DFT results

trigonal Ba₂SrTi₃O₉ (space group P3m1), +2% uniaxial strain along [1-100] by rigid-ion Morse (force field) (remark: doubtful) => elastic strain energy 3.468 meV/atom, uniaxial normal stress (compression negative) 4.417 GPa
hexagonal AlB₃N₄ (space group P6̄m2) by rev-vdW-DF2 => length of lattice vector a 2.635 Å, lattice parameter c 26.86 Å, ρ 2.374 g cm⁻³, average nearest-neighbor distance ⟨dNN⟩ 1.559 Å, minimum first-shell distance around B 1.521 Å, d_max from B to its first coordination shell 1.521 Å
hcp cesium by DFT (PBE) (remark: without LO-TO splitting) => maximum zone-center phonon frequency (no LO-TO splitting) 36 cm-1
ZrSnS₄, two-dimensional structure, +0.75% uniaxial strain in its plane, at right angles to a shortest lattice vector by DFT (PBEsol) => E_vac − E_VBM 6.50 eV
alpha-silicon nitride (space group P31c), -0.75% biaxial strain in the (0001) plane by SevenNet-0 (machine-learned potential) => V/N 10.6 Å³ per atom; vs experiment: unstrained Si3N4 (P31c): volume 10.49 Å³/atom (diffraction)
ZrW2TiSi4 (space group Pmm2), at 8 GPa by r2SCAN meta-GGA => d_max from Si to its first coordination shell 3.147 Å, volume change -4.490 %
trigonal AlBNP (space group P3m1) by DFT (PBEsol) (remark: doubtful) => average electronic part of the relative permittivity 7.504, zero-frequency electronic refractive index (directional average) 2.739
rhombohedral Sn₅Si₉ (space group R3m), on the lattice of Ge5Si9 by DFT (PBEsol) => calculated VBM–CBM gap 0.00 eV
Si2CGe (space group P-4m2), +1% biaxial strain in the (001) plane by DFT (PBE) => average DOS within approximately ±0.2 eV of the Fermi level 0.168 states/eV per atom, elastic strain energy 1.404 meV/atom, average in-plane stress (tensile positive) 1.458 GPa
orthorhombic NaAgTe (space group Pnma), at 8 GPa by PBEsol+D3(BJ) => calculated direct gap Eg,dir 0.864 eV
orthorhombic Nb₃MoSe₈ (space group Pmm2), -1.5% biaxial strain in the (010) plane by rev-vdW-DF2 (remark: doubtful: the k-mesh, or the interpolation on it, may be too coarse) => average DOS within approximately ±0.4 eV of the Fermi level 0.636 states/eV per atom
L10 NiCu, -2.4% biaxial strain in the (001) plane, other dimensions held by r2SCAN meta-GGA => average Fermi velocity 3.506 10⁵ m/s, elastic strain energy 17.31 meV/atom, average in-plane stress (tensile positive) -11.53 GPa